Crystal & Space group & Case & experimental value & Method & Atomic volume [Å^3/atom] \\
\hline
Ag₃IrPt₆ & No. 156 & - & - & HSE06 hybrid DFT & 15.6 \\
CaO₄Ti₂ & No. 63 & - & volume 10.87 Å³/atom (diffraction) & PET-OMat-S (machine-learned potential) & 10.9 \\
CH₄N₂Se & No. 18 & at 2 GPa & - & r2SCAN+D3(BJ) & 10.3 \\
Cr₉W₄ & No. 166 & -2.4% biaxial strain in the (0001) plane & - & r2SCAN meta-GGA & 12.5 \\
Al₃BaCu₆Eu₂ & No. 12 & +1.2% biaxial strain in the (010) plane & - & DFT (PBEsol) & 20.6 \\
SiC2N4 & Pn-3m & - & - & DFT (PBEsol) & 21.2 \\
KCdN3O6 & R3 & - & volume 13.80 Å³/atom (diffraction) & vdW-DF-cx & 13.7 \\
AlHf₅Hg₄ & No. 123 & - & - & r2SCAN meta-GGA & 20.1 \\
BrI₃Mg₄Te₂ & No. 8 & - & - & r2SCAN+D3(BJ) & 30.1 \\
Br₆Cs₂KY & No. 225 & +1.2% biaxial strain in the (001) plane & - & PET-OMAD-S+D3(BJ) (machine-learned potential) & 38.2 \\
Br₂H₄Pb₃ & No. 164 & - & - & DFT-LDA & 19.9 \\
NaCu4S4 & P-3m1 & - & - & DFT (PBEsol) & 16.4 \\
Sr2MgS3 & P-3m1 & - & - & PET-OMAD-S (machine-learned potential) & 23.2 \\
Cu₅Ir & No. 65 & - & - & DFT (PBEsol) & 11.9 \\
HgSeTeZn & No. 160 & - & - & DFT (PBEsol) & 28.4 \\
palmierite-type Ba3Nb2O8 & R-3m & - & volume 17.29 Å³/atom (diffraction) & DFT (PBEsol) & 17.0 \\